Simulation summary

crystal  symmetry  case  functional  remark  result  lab value
MgZnO2  P3m1  -  LDA  -  theoretical direct band gap 1.836 eV  MgZnO2 (alloy, P63mc): band gap 4.5 eV (film)
InPbTe2  P4/mmm  -  AM05  -  DOS near EF (about ±0.2 eV) 0.410 states/eV per atom; avg. Fermi velocity vF 5.549 10⁵ m/s  -
Fe2CoNi  Pmmm  +1% biaxial strain in the (100) plane  PBEsol  -  magnetic moment 1.79 μB/atom  -
MgAl3  Cmmm  -1.5% biaxial strain in the (001) plane  r2SCAN  -  cell volume per atom 17.0 Å^3/atom  -
FePtNi  #156  (0001) biaxial strain, ε = +2%  PBEsol  -  lattice constant a 2.693 Å; unit cell dimension c 6.162 Å; ρ_calc 13.28 g/cm³; average nearest-neighbor distance 2.504 Å; distance from platinum to the closest atom in its first coordination shell 2.635 Å; longest Pt–X distance (X = first-shell neighbor) 2.693 Å  -
Li2BiAsF12  P-1  -0.8% biaxial strain in the (001) plane  PBE  -  longest As–X distance (X = first-shell neighbor) 1.769 Å; out-of-plane strain normal to (001) 0.370 %  -
T2-MgAl2C2  P-3m1  -  PET-OMAD-S (machine-learned potential)  -  cell volume per atom 11.3 Å^3/atom  volume 11.49 Å³/atom (298 K, diffraction)
cubic perovskite SnTiO3  -  -  PBEsol  -  cell volume per atom 11.9 Å^3/atom  -
HfZrN2  #123  -  PBE  -  cell volume per atom 12.0 Å^3/atom  -
Al4PN3  #215  -  PBE  -  lowest Γ-point phonon frequency excluding acoustic modes (imaginary reported as negative) 239.5 cm⁻¹  -
TiPdSi2  Pmn21  -  PBEsol  -  DOS near EF (about ±0.2 eV) 0.435 states/eV per atom  -
GaAl2SbAs2  #156  -  PET-OMAD-S (machine-learned potential)  -  cell volume per atom 24.9 Å^3/atom  -
HfAlN  #157  -  MACE-MPA-0 (machine-learned potential)  -  bulk modulus B 172 GPa  -
Ag3Sb  #59  (010) biaxial strain, ε = +2%  PBEsol  -  DOS near EF (about ±0.2 eV) 0.232 states/eV per atom; E(ε) − E(0) 5.644 meV/atom; avg. in-plane stress (+ = tension) 2.388 GPa  -
In2SeS  #160  -  GW (G₀W₀@PBE)  -  theoretical band gap Eg 1.20 eV  -
InBr  -  2D slab  HSE06@PBE  -  VBM depth below vacuum 5.53 eV  -
AuCuSn2  #51  -  PBE  -  lattice constant a 5.446 Å; b 4.223 Å; unit cell dimension c 7.546 Å; ρ_calc 9.528 g/cm³; average nearest-neighbor distance 2.722 Å; distance from gold to the closest atom in its first coordination shell 2.723 Å  -
Hf3S4Se2  P-3m1  -  HSE06  -  theoretical direct band gap 1.733 eV  -
Pb2MgSeTe2  P-3m1  -  LDA  -  harmonic average of the effective mass of holes over crystal directions 0.173 m_e  -
Cu3Au-type PtNi3  -  -  PBEsol  -  DOS near EF (about ±0.2 eV) 1.628 states/eV per atom; avg. Fermi velocity vF 2.543 10⁵ m/s; spin polarization P close to the Fermi level -61.38 %; maximum spin magnetic moment on a single atom 0.680 Bohr magnetons; direction-averaged ωp 6.644 eV; ρ × λ (directional average) 4.450 10⁻¹⁶ Ω m²  -
ZrSi5N8  #82  (001) biaxial strain, ε = +1.5%  GFN1-xTB (tight binding)  -  cell volume per atom 11.1 Å^3/atom  -
CdF2  #136  -  LDA  doubtful: it includes the strain energy of another functional's geometry  ΔE relative to P6222 -329.3 meV/atom  -
Ga4TeSe3  P3m1  -  PBE+D3  -  heat of formation -0.52 eV atom⁻¹  -
NaFe2O3  #164  -  PBE  not the ground state  maximum spin magnetic moment on a single atom 3.640 Bohr magnetons  -
In2Ga4Se3S3  -  2D slab, uniaxial Δa/a0 = +6%, with a the shortest lattice vector  PBEsol  doubtful  harmonic average of the effective mass of holes over crystal directions 3.111 m_e  -
BaFeO3  #221  +1.5% [001]/[110] shear strain  r2SCAN  -  magnetic moment 0.80 μB/atom  unstrained BaFeO3 (cubic perovskite, Pm-3m): saturation moment per atom 0.7 μB (powder, in a saturating field, magnetisation)
Cs2HgSe  #123  ordered P4/mmm structure with 33% unlike-atom pairs  MACE-MPA-0 (machine-learned potential)  -  cell volume per atom 43.0 Å^3/atom  -
NaLaHf2O6  #121  -  rev-vdW-DF2  -  harmonic average of the effective mass of holes over crystal directions 1.233 m_e  -
LiGaS2  #156  -  PBE  -  me* 0.20 m_e  -
VW3MoC4N  #8  +2.25% uniaxial strain parallel to [100]  r2SCAN  -  longest Mo–X distance (X = first-shell neighbor) 2.229 Å; average lateral strain -0.411 %  -
β-tin Ge  #141  -  r2SCAN  -  cell volume per atom 18.6 Å^3/atom  Ge (Fd-3m): volume 22.64 Å³/atom (298 K, diffraction)
NiAs-type AlAs  -  -  PET-MAD-S 1.6 (machine-learned potential)  -  bulk modulus B 90 GPa  bulk modulus 73 GPa (NiAs type, high-pressure phase, extrapolated to zero pressure, EDXD)